{"formula": "BeGeP2", "sg": "P-4m2", "xc": "DFT (r2SCAN)", "V/N [A^3/atom]": 17.5}
{"formula": "Na6MgCH4I8", "sg": "Pmm2", "xc": "DFT (r2SCAN)", "density [g/cm^3]": 3.42, "signed distance to the hull of all other phases (positive above) [meV per atom]": 53, "E_coh [eV/atom]": 2.84}
{"formula": "KBi(IO3)4", "sg": "P21212", "xc": "r2SCAN+rVV10", "V/N [A^3/atom]": 15.2}
{"formula": "L12 NbZn3", "sg": "Pm-3m", "xc": "DFT (r2SCAN)", "density [g/cm^3]": 8.08, "signed distance to the hull of all other phases (positive above) [meV per atom]": -25, "E_coh [eV/atom]": 2.91, "N(E_F) [per eV per atom]": 0.32}
{"formula": "Hf3ZrPb2C2", "sg": "P3m1", "xc": "DFT (r2SCAN)", "V/N [A^3/atom]": 18.1}
{"formula": "KGe2SbTe4", "sg": "R-3m", "xc": "r2SCAN+rVV10", "enthalpy of formation [eV/atom]": -0.32}
{"formula": "Si2ON2", "sg": "Cmc21", "xc": "r2SCAN+rVV10", "V/N [A^3/atom]": 11.8, "experimental value": "volume = 11.82 Å³/atom (diffraction)"}
{"formula": "LiSrP", "sg": "P4/nmm", "case": "gap: G0W0, wavelength: 589, thickness: 100", "xc": "r2SCAN+rVV10", "calculated Kane energy parameter of the lowest vertical band-to-band transition [eV]": 3.50}
{"formula": "Cs2GeSbAs", "sg": "P-1", "xc": "r2SCAN+rVV10", "modulus of volume elasticity [GPa]": 16, "elastic shear modulus [GPa]": 8, "Young's modulus E [GPa]": 20}
{"formula": "TiCoGe", "sg": "P-62m", "xc": "DFT (r2SCAN)", "V/N [A^3/atom]": 13.7}
{"formula": "KSbF6", "sg": "R-3", "xc": "r2SCAN+rVV10", "ε_s": 5.1}
{"formula": "LiTaN2", "sg": "R-3m", "xc": "hybrid DFT (HSE06)", "calculated band gap [eV]": 2.13}
{"formula": "Ca3HgO4", "sg": "C2/m", "xc": "r2SCAN+rVV10", "V/N [A^3/atom]": 14.7}
{"formula": "MgRh4Ir4", "sg": "I4/mmm", "xc": "DFT (r2SCAN)", "avg. imaginary dielectric constant from band-to-band transitions (800–2500 nm)": 116.8, "mean absorption cross section per unit volume of a small sphere in water at wavelengths from 700 to 1350 nm [μm² per μm³]": 1.9, "mean absorption cross section per unit volume of a small sphere in water at wavelengths from 400 to 700 nm [μm² per μm³]": 8.1}
{"formula": "KTeO3", "sg": "Fm-3m", "xc": "DFT (r2SCAN)", "density [g/cm^3]": 5.26, "signed distance to the hull of all other phases (positive above) [meV per atom]": 92, "E_coh [eV/atom]": 3.67}
{"formula": "LaCu3Al2", "sg": "Cmmm", "xc": "phonons alone in r2SCAN, at 300 K", "electron MFP at 300 K from r²SCAN [nm]": 9.0}
{"formula": "chalcopyrite copper gallium telluride", "sg": "I-42d", "xc": "r2SCAN+rVV10", "magnetic moment per atom [μB/atom]": 0.00}
{"formula": "PbSn(PO4)2", "sg": "R-3", "xc": "DFT (PBEsol)", "enthalpy of formation [eV/atom]": -2.02}
{"formula": "SiBr2Cl4", "sg": "P1", "case": "gap: HSE06, wavelength: 360, thickness: 500", "xc": "r2SCAN+rVV10 with independent particles and HSE06's gap, where absorption reaches 1 per μm", "absorption onset (α = 1 μm⁻¹) [eV]": 2.23}
{"formula": "Th2PoTe", "sg": "P4/mmm", "xc": "DFT (r2SCAN)", "density [g/cm^3]": 11.14, "E_coh [eV/atom]": 5.15}
{"formula": "Nb2WO7", "sg": "I-4m2", "xc": "DFT (r2SCAN)", "enthalpy of formation [eV/atom]": -2.54}
{"formula": "CaAg2", "sg": "Fd-3m", "xc": "DFT (r2SCAN)", "calculated band gap [eV]": 0.00}
{"formula": "BaGe2Se5", "sg": "Fd-3m", "xc": "an independent-particle absorption spectrum (r2SCAN+rVV10, shifted to HSE06's gap)", "double refraction for 589 nm light": 0.000}
{"formula": "Rb2CuAuCl6", "sg": "I4/mmm", "xc": "r2SCAN+rVV10", "calculated band gap [eV]": 0.18}